{"formula": "scheelite-type BaMoO4", "sg": "I4_1/a, no. 88", "xc": "r2SCAN+U", "mean linear CTE at 300 K (r2SCAN+U, full QHA) [ppm/K]": 12.5, "r²SCAN+U fraction of the positive part of CTE(300 K) compensated by modes with γi < 0 [%]": 2, "lab value": "linear thermal expansion coefficient 8.53 10⁻⁶/K (powder, 298 to 1273 K, high-temperature X-ray diffraction)"}
{"formula": "monoclinic Gd2MoO6", "xc": "r2SCAN+U", "mean linear CTE at 300 K (r2SCAN+U, full QHA) [ppm/K]": 10.2, "r²SCAN+U fraction of the positive part of CTE(300 K) compensated by modes with γi < 0 [%]": 0.00}
{"formula": "YMoO3", "sg": "Pnma", "xc": "r2SCAN+U", "mean linear CTE at 300 K (r2SCAN+U, full QHA) [ppm/K]": 7.2, "r²SCAN+U fraction of the positive part of CTE(300 K) compensated by modes with γi < 0 [%]": 0.00}